DFT results

Crystal, Symmetry, System, Method, Result, experiment
GaAl2B2N5, Imm2, -, optPBE-vdW, calculated energy gap 2.96 eV, -
WIrTiAl, F-43m, on the lattice of NbIrTiAl, HSE, mean density of states in a window of roughly ±0.2 eV centred on EF 0.426 states/eV per atom; spin polarization around the Fermi energy -61.02 %; largest local spin magnetic moment μ_spin 1.420 Bohr magnetons, -
ordered Cu2ZnSiSe3.5S0.5, Pm, -, PET-OMAD-S (machine-learned potential), VRH shear modulus G 30.89 GPa; Hill-averaged Young's modulus 80.97 GPa; max. Γ phonon freq. (computed cell) 450.4 cm^-1; mixing energy relative to Cu2ZnSiS4 and Cu2ZnSiSe4 in the Pmn21 structure 0.325 meV per atom; VRH Poisson's ratio 0.310; longitudinal sound speed in the polycrystalline material 4.628 km/s, -
Ta4NiIr7, C2/m, -, r²SCAN, crystallographic density Dx 19.66 g/cm^3; average nearest-neighbor distance 2.690 Å; a 7.870 Å; length of lattice vector b 7.610 Å; unit-cell parameter c 6.316 Å; conventional-cell β 108.1 degrees, -
Ac4SeS3Br4, I-42m, -, r²SCAN, electron effective mass m* 0.61 m0, -
ZrTiSnS6, P3m1, -1% [11-20] uniaxial strain, PET-OMAD-S+D3(BJ) (machine-learned potential), "elastic strain energy 0.764 meV per atom; σ (uniaxial, tension positive) -1.293 GPa", -
YRu2P2, I4/mmm, -, PBEsol+DMFT, largest paramagnetic-state d-shell local moment at long times 0.073 Bohr magnetons; maximum short-time (τ = 0) d-shell moment 1.440 Bohr magnetons; ratio of the quasiparticle effective mass to the band mass 1.072, -
cadmium metastannate (CdSnO3), Cmcm, -, HSE, "calculated direct gap Eg,dir 2.492 eV", CdSnO3 (Pnma): band gap 3.0 eV (powder)